Q: What does r2SCAN+D3(BJ) give for monoclinic C12H8AuN5O3 in C2 (-1.5% biaxial strain parallel to (001))?
A: The a-axis length is 25.82 Å, the length of lattice vector b is 6.896 Å, the c-axis length is 3.604 Å, the mass density is 2.418 g/cm³, the average nearest-neighbor distance ⟨d<sub>NN</sub>⟩ is 1.187 Å and the shortest C–neighbor distance in the first coordination shell is 1.080 Å.

Task: estimate the r²SCAN result for Hf<sub>3</sub>Mo<sub>2</sub>C<sub>2</sub>N<sub>3</sub> in No. 160.
Answer: a-axis length 3.230 Å, c-axis length 38.08 Å, mass density 11.49 g/cm³, average nearest-neighbor distance ⟨d<sub>NN</sub>⟩ 2.196 Å, shortest N–neighbor distance in the first coordination shell 2.185 Å and longest N bond length in the first coordination shell 2.491 Å

Task: estimate the r²SCAN result for W<sub>2</sub>Ru<sub>5</sub>Co in No. 38.
Answer: a-axis length 4.292 Å, length of lattice vector b 5.422 Å, c-axis length 9.374 Å, mass density 14.19 g/cm³ and average nearest-neighbor distance ⟨d<sub>NN</sub>⟩ 2.646 Å

Task: estimate the r²SCAN result for Pt4In in Imma.
Answer: a-axis length 4.175 Å, length of lattice vector b 5.569 Å, c-axis length 14.02 Å, mass density 18.23 g/cm³ and average nearest-neighbor distance ⟨d<sub>NN</sub>⟩ 2.709 Å

Q: What does HSE06 give for PbZn<sub>3</sub>SSe<sub>3</sub> in No. 25?
A: The a-axis length is 4.056 Å, the length of lattice vector b is 8.849 Å, the c-axis length is 5.703 Å, the mass density is 5.453 g/cm³, the average nearest-neighbor distance ⟨d<sub>NN</sub>⟩ is 2.503 Å and the shortest Zn–neighbor distance in the first coordination shell is 2.403 Å.

Task: estimate the r2SCAN+rVV10 result for Ge<sub>3</sub>Bi<sub>2</sub>Te<sub>6</sub> in No. 160.
Answer: a-axis length 4.241 Å, c-axis length 64.67 Å, mass density 6.929 g/cm³, average nearest-neighbor distance ⟨d<sub>NN</sub>⟩ 2.935 Å, shortest Bi–neighbor distance in the first coordination shell 3.039 Å and longest Bi bond length in the first coordination shell 3.252 Å
When it is measured, a = 4.273 Å (powder X-ray diffraction) and the density is 7.15 g/cm³ (directly measured density).

Task: estimate the r2SCAN+D3(BJ) result for ZrSnPtSe3Te3 in Cm (+0.8% biaxial strain in the (100) plane).
Answer: a-axis length 37.25 Å, length of lattice vector b 3.917 Å, c-axis length 6.769 Å, mass density 7.007 g/cm³, average nearest-neighbor distance ⟨d<sub>NN</sub>⟩ 2.696 Å and shortest Pt–neighbor distance in the first coordination shell 2.527 Å

Q: What does r²SCAN give for AgScInAl in No. 47 (under uniaxial strain of -1.5% in the [010] direction)?
A: The a-axis length is 4.186 Å, the length of lattice vector b is 4.272 Å, the c-axis length is 4.304 Å, the mass density is 6.357 g/cm³, the average nearest-neighbor distance ⟨d<sub>NN</sub>⟩ is 2.991 Å and the shortest Ag–neighbor distance in the first coordination shell is 2.991 Å.

Task: estimate the r2SCAN+rVV10 result for HfMo<sub>3</sub>Se<sub>2</sub>Te<sub>6</sub> in No. 156 (under uniaxial strain of +2.4% in the [0001] direction).
Answer: a-axis length 3.563 Å, c-axis length 28.47 Å, mass density 7.373 g/cm³, average nearest-neighbor distance ⟨d<sub>NN</sub>⟩ 2.700 Å, shortest Te–neighbor distance in the first coordination shell 2.728 Å and longest Te bond length in the first coordination shell 2.876 Å

Q: What does PBEsol give for TiV<sub>5</sub> in No. 65?
A: The a-axis length is 4.309 Å, the length of lattice vector b is 12.56 Å, the c-axis length is 2.995 Å, the mass density is 6.199 g/cm³ and the average nearest-neighbor distance ⟨d<sub>NN</sub>⟩ is 2.518 Å.

Task: estimate the r2SCAN+rVV10 result for Tl<sub>3</sub>AsSeS<sub>2</sub> in No. 8.
Answer: a-axis length 7.135 Å, length of lattice vector b 10.10 Å, c-axis length 6.007 Å, mass density 7.197 g/cm³, average nearest-neighbor distance ⟨d<sub>NN</sub>⟩ 2.603 Å and lattice angle β of the conventional cell 117.6 deg

Q: What does HSE06+D3 give for InGeTe<sub>3</sub> in No. 148 (-1.5% equibiaxial strain in (0001))?
A: The a-axis length is 7.012 Å, the c-axis length is 22.12 Å, the mass density is 6.032 g/cm³, the average nearest-neighbor distance ⟨d<sub>NN</sub>⟩ is 2.613 Å, the shortest Te–neighbor distance in the first coordination shell is 2.558 Å and the longest Te bond length in the first coordination shell is 2.558 Å.
Measurements on unstrained InGeTe3 (R-3) find a = 7.086, c = 21.206 Å (single crystal, 293 K, single-crystal X-ray diffraction).

Q: What does r²SCAN give for Cu<sub>4</sub>P<sub>3</sub>S<sub>4</sub> in No. 2 (-2.4% equibiaxial strain in (001))?
A: The a-axis length is 6.184 Å, the length of lattice vector b is 6.692 Å, the c-axis length is 10.38 Å, the mass density is 4.043 g/cm³, the average nearest-neighbor distance ⟨d<sub>NN</sub>⟩ is 2.140 Å and the shortest Cu–neighbor distance in the first coordination shell is 2.180 Å.

Q: What does PBEsol give for NbRuCo4 in F-43m (+1.5% biaxial strain in the (111) plane)?
A: The a-axis length is 6.620 Å, the mass density is 9.842 g/cm³, the average nearest-neighbor distance ⟨d<sub>NN</sub>⟩ is 2.447 Å, the shortest Co–neighbor distance in the first coordination shell is 2.313 Å, the longest Co bond length in the first coordination shell is 2.376 Å and the out-of-plane strain ε<sub>⊥</sub> for the (111) orientation is -1.232 %.

Q: What does r²SCAN give for tetragonal cesium superoxide (-1.2% equibiaxial strain in (001))?
A: The a-axis length is 4.316 Å, the c-axis length is 7.264 Å, the mass density is 4.046 g/cm³, the average nearest-neighbor distance ⟨d<sub>NN</sub>⟩ is 1.882 Å, the shortest O–neighbor distance in the first coordination shell is 1.342 Å and the longest O bond length in the first coordination shell is 1.342 Å.
In experiments on unstrained CsO2 (C11a, I4/mmm), the density is 3.77 g/cm³. In experiments on unstrained CsO2 (I4/mmm), a = 4.459, c = 7.332 Å (290 K, time-of-flight neutron powder diffraction).

Q: What does r²SCAN give for Ag<sub>2</sub>Bi<sub>2</sub>SeS<sub>5</sub> in No. 8 (3 GPa)?
A: The a-axis length is 13.05 Å, the length of lattice vector b is 3.862 Å, the c-axis length is 10.45 Å, the mass density is 6.070 g/cm³, the average nearest-neighbor distance ⟨d<sub>NN</sub>⟩ is 2.510 Å and the avg. NN distance at the Bi site (6 neighbors) is 2.791 Å.